First-principles data

8H-zinc sulfide (space group P6_3mc), -1% biaxial strain in the (0001) plane
functional: DFT-LDA
mean atomic volume: 18.7 Å3/atom
measured: unstrained ZnS (8-layer polytype, P63mc): volume = 19.71 Å³/atom (diffraction)

TiWNi4 (space group C2/m), -2% biaxial strain in the (010) plane
functional: MACE-MPA-0 (machine-learned potential)
mean atomic volume: 12.3 Å3/atom

Sr2TiRuO6 (space group P4/mmm), +2.4% biaxial strain in the (100) plane
functional: PET-OMat-S (machine-learned potential)
mean atomic volume: 12.7 Å3/atom

Ir3Pt (space group Cmmm), +2.4% uniaxial strain along [100]
functional: GGA-PBE
mean atomic volume: 14.9 Å3/atom

Cu3TaAs2I2 (space group Cmm2), -1.5% biaxial strain in the (010) plane
functional: GGA-PBEsol
mean atomic volume: 23.4 Å3/atom

wurtzite AlSb (space group P63mc)
functional: DFT-LDA
mean atomic volume: 28.4 Å3/atom
measured: AlSb (F-43m): volume = 28.86 Å³/atom (diffraction)

AgAl (space group R-3m)
functional: r²SCAN
mean atomic volume: 16.4 Å3/atom

Nb6AlSb (space group Pm-3)
functional: GGA-PBEsol
mean atomic volume: 17.5 Å3/atom